Simulation summary

Calculations on a Sb substitutional on Sn (SbSn) (site 3 of 3) in Sn3HfS8 (space group #8) (site fraction 1/6) with r²SCAN+D3(BJ) (remark: doubtful: the moment doesn't fit the electron count, so bands are partly filled on this k-mesh) yield a calculated occupied-unoccupied gap of 0.000 eV. Calculations on a neutral Ga-on-Al antisite (site 2 of 4) in GaAl2P2As (space group P1) (24-atom cell) with DFT (r2SCAN) yield a calculated occupied-unoccupied gap of 1.869 eV. Calculations on In substituting for Mo (next to 3 Se and 3 Te) in Mo2Se3Te (space group P3m1) (1 in 8) with hybrid DFT (HSE06) (remark: doubtful: the step to a band edge, which was taken from another method's bands, may not hold here) yield a calculated occupied-unoccupied gap of 0.000 eV. Calculations on a Ga substitutional on Zn (GaZn) in ZnMg5Se6 (space group #123) (site fraction 1/4) with PBE+D3(BJ) yield a calculated occupied-unoccupied gap of 0.000 eV. With DFT (PBEsol), we obtain for a Cs substitutional on Ba (CsBa) in Sn2Ba (space group #164) (x_Cs = 25%) a calculated occupied-unoccupied gap of 0.000 eV. With DFT (r2SCAN), we obtain for a Ga substitutional on Si (GaSi) in Ge5Si (space group #8) (biaxial ε∥ = +1.5% in (11-20) ({110} in cubic indices), 25% Ga) a calculated occupied-unoccupied gap of 0.000 eV. With DFT (PBE), we obtain for a neutral missing In atom (VIn) (site 1 of 2) in GaInN2 (space group #156) (32 atoms/cell) (remark: doubtful: the moment doesn't fit the electron count, so bands are partly filled on this k-mesh) a calculated occupied-unoccupied gap of 0.000 eV and a calculated largest energy gap near the Fermi level of 0.281 eV. Experimentally, In0.5Ga0.5N (alloy, wurtzite, P63mc) has a band gap of 1.75 eV (film, 295 K, optical absorption). Calculations on BiSbSeTe2 (space group Pm) with DFT (PBE) yield a calculated occupied-unoccupied gap of 0.108 eV. With rev-vdW-DF2, we obtain for a Ta substitutional on Mo (TaMo) (site 1 of 4) in Mo4SSe4Te3 (space group #156) (site fraction 1/12) a calculated occupied-unoccupied gap of 0.000 eV. With AM05, we obtain for a Ga substitutional on Hg (GaHg) (site 1 of 3) in HgS (space group #186) (x_Ga = 16.7%) a calculated occupied-unoccupied gap of 0.000 eV. With hybrid DFT (HSE06), we obtain for a C substitutional on N (CN) (site 5 of 5) in AlIn3ScN5 (space group #160) (site fraction 1/15) a calculated occupied-unoccupied gap of 0.843 eV, a net spin magnetisation per cell of 1 μ_B and a largest local spin magnetic moment μ_spin of 0.376 μ_B. With PBE+D3(BJ), we obtain for a P substitutional on Se (PSe) (site 2 of 3) in Ga2Tl2SSe3 (space group #156) (x_P = 8.33%) (remark: doubtful: the moment doesn't fit the electron count, so bands are partly filled on this k-mesh) a calculated occupied-unoccupied gap of 0.000 eV.